According to PBEsol on HSE06 bands with spin–orbit coupling, chalcopyrite ZnSiP2 (I-42d) has a 300 K electron mobility averaged over x, y and z of 602.4 cm²/Vs, a basal-plane component of the electron mobility tensor at 300 K of 767.3 cm²/Vs, an electron mobility (∥ c, 300 K) of 272.7 cm²/Vs, a p-type carrier mobility at 300 K (orientational average) of 369.1 cm²/Vs, a μ_h (⊥ c, 300 K) of 340.7 cm²/Vs and a c-axis hole mobility at 300 K of 425.9 cm²/Vs. In the lab, it shows an electron mobility of 100 cm²/(V s) (n-type, 1e17-1e18 cm-3) and a hole mobility of 25 cm²/(V s) (295 K).
According to HISS+SOC, Ta3Nb4 (I4/mmm) has a density of states within about 0.2 eV of the Fermi energy of 1.122 states/eV per atom.
At the r2SCAN level, alpha-quartz germanium dioxide (-0.8% strain applied along the [1-100] axis) shows an ε(0) of 6. As measured, unstrained GeO2 (phase not stated) has a static permittivity of 7.44 (in the basal plane, 298 K, infrared).
At the HSE06 level, IrPS (P213, No. 198) shows a calculated lowest direct bandgap of 3.460 eV.
At the HSE06 level, Cs2ZnPbCl6 (Fm-3m, No. 225) shows a calculated lowest direct bandgap of 4.341 eV.
According to r2SCAN, K2VBr3F (Immm) (on the lattice of K2VCl3F) has a net spin moment of 0.4 μ_B/atom.
At the SevenNet-0 (machine-learned potential) level, iron platinum (FePt) (P4/nmm, No. 129) (remark: doubtful: it relaxed to a cell whose proportions differ from the given one's by over 8%) shows an average volume per atom of 14 Å³ per atom. In the lab, FePt (P4/mmm) shows a volume of 13.70 Å³/atom (diffraction).
According to PBEsol, CaNiBN (P4/nmm, No. 129) has a heat of formation of -1.0 eV atom⁻¹.
According to r2SCAN, Ti3MoSi2 (Fmm2, No. 42) (+2% strain applied along the [010] axis) (remark: without LO-TO splitting) has a highest optical phonon frequency at Γ of 463 1/cm.
At the HISS level, L12 Pt3Ni (Pm-3m, No. 221) (remark: doubtful) shows a density of states within about 0.2 eV of the Fermi energy of 0.621 states/eV per atom and a spin polarization around the Fermi energy of -53.19 %.
At the r2SCAN level, NaICl (P1, No. 1) shows a calculated E_g of 1.9 eV.
According to rVV10, HfSHBr (R3m, No. 160) has an average volume per atom of 18 Å³ per atom.
At the HSE06 level, Mg2ZnY2Mn (I4mm) shows a heat of formation of -0.1 eV atom⁻¹.
At the LDA level, BaSrCuZn (R3m, No. 160) shows a density of states within about 0.2 eV of the Fermi energy of 0.729 states/eV per atom.
According to rev-vdW-DF2, Pd2Si (Fm-3m) has a lowest ω_opt(Γ) (< 0 if imaginary) of 185.5 1/cm.
At the HSE06 level, In3AlSb2As2 (C2) (at 2 GPa) shows a calculated lowest direct bandgap of 0.992 eV.